Calculated properties

1. hexagonal Li3P: G0W0 from r2SCAN minimum direct band gap E_g (G0W0 on r2SCAN) 3.26 eV, energy of the minimum direct gap above E_g in r²SCAN-based G₀W₀ 1.47 eV
2. sulvanite-type Cu3TaTe4, start: r²SCAN: G0W0 from r2SCAN minimum direct band gap E_g (G0W0 on r2SCAN) 2.23 eV, energy of the minimum direct gap above E_g in r²SCAN-based G₀W₀ 0.43 eV
3. KGeI3 (P21/m), start: r²SCAN: G0W0 from r2SCAN minimum direct band gap E_g (G0W0 on r2SCAN) 3.72 eV, energy of the minimum direct gap above E_g in r²SCAN-based G₀W₀ 0.19 eV
4. LiZnP (F-43m), start: r²SCAN: G0W0 from r2SCAN minimum direct band gap E_g (G0W0 on r2SCAN) 2.75 eV, energy of the minimum direct gap above E_g in r²SCAN-based G₀W₀ 0.62 eV
5. Hf2GeO6 (C2/c): G0W0 from r2SCAN minimum direct band gap E_g (G0W0 on r2SCAN) 6.49 eV, energy of the minimum direct gap above E_g in r²SCAN-based G₀W₀ 0.09 eV
6. orthorhombic LaAsTe (Pnma, No. 62), start: r²SCAN: G0W0 from r2SCAN minimum direct band gap E_g (G0W0 on r2SCAN) 0.46 eV, energy of the minimum direct gap above E_g in r²SCAN-based G₀W₀ 0.02 eV
7. tetragonal BaBeF4 (I41/a, No. 88), start: r²SCAN: G0W0 from r2SCAN minimum direct band gap E_g (G0W0 on r2SCAN) 12.04 eV, energy of the minimum direct gap above E_g in r²SCAN-based G₀W₀ 0.10 eV
8. triclinic Cs2RbAs7 (P1, No. 1), start: r²SCAN: G0W0 from r2SCAN minimum direct band gap E_g (G0W0 on r2SCAN) 2.22 eV, energy of the minimum direct gap above E_g in r²SCAN-based G₀W₀ 0.00 eV
9. trigonal LiYSe2 (P3m1, No. 156), start: r²SCAN: G0W0 from r2SCAN minimum direct band gap E_g (G0W0 on r2SCAN) 4.48 eV, energy of the minimum direct gap above E_g in r²SCAN-based G₀W₀ 0.74 eV
10. orthorhombic Cs2ZnSn (Cmcm, No. 63), start: r²SCAN: G0W0 from r2SCAN minimum direct band gap E_g (G0W0 on r2SCAN) 1.30 eV, energy of the minimum direct gap above E_g in r²SCAN-based G₀W₀ 0.00 eV
11. monoclinic LiBO2 (P21, No. 4), start: r²SCAN: G0W0 from r2SCAN minimum direct band gap E_g (G0W0 on r2SCAN) 8.92 eV, energy of the minimum direct gap above E_g in r²SCAN-based G₀W₀ 0.00 eV [observed: LiBO2 (P21/c): optical gap 7.56 eV (vacuum-UV transmission cutoff)]
12. NaSr2BrO6 (C2/m): G0W0 from r2SCAN minimum direct band gap E_g (G0W0 on r2SCAN) 4.02 eV, energy of the minimum direct gap above E_g in r²SCAN-based G₀W₀ 0.00 eV
13. monoclinic BeSO4 (Pc, No. 7): G0W0 from r2SCAN minimum direct band gap E_g (G0W0 on r2SCAN) 11.02 eV, energy of the minimum direct gap above E_g in r²SCAN-based G₀W₀ 0.21 eV
14. orthorhombic ZrSnS3 (Pnma, No. 62), start: r²SCAN: G0W0 from r2SCAN minimum direct band gap E_g (G0W0 on r2SCAN) 1.80 eV, energy of the minimum direct gap above E_g in r²SCAN-based G₀W₀ 0.00 eV [observed: band gap 1.16 eV (powder, optical measurement)]
15. Ca3InP3 (Pnma): G0W0 from r2SCAN minimum direct band gap E_g (G0W0 on r2SCAN) 2.02 eV, energy of the minimum direct gap above E_g in r²SCAN-based G₀W₀ 0.00 eV
16. rhombohedral BaHf(BO3)2 (R-3m, No. 166), start: r²SCAN: G0W0 from r2SCAN minimum direct band gap E_g (G0W0 on r2SCAN) 6.94 eV, energy of the minimum direct gap above E_g in r²SCAN-based G₀W₀ 0.00 eV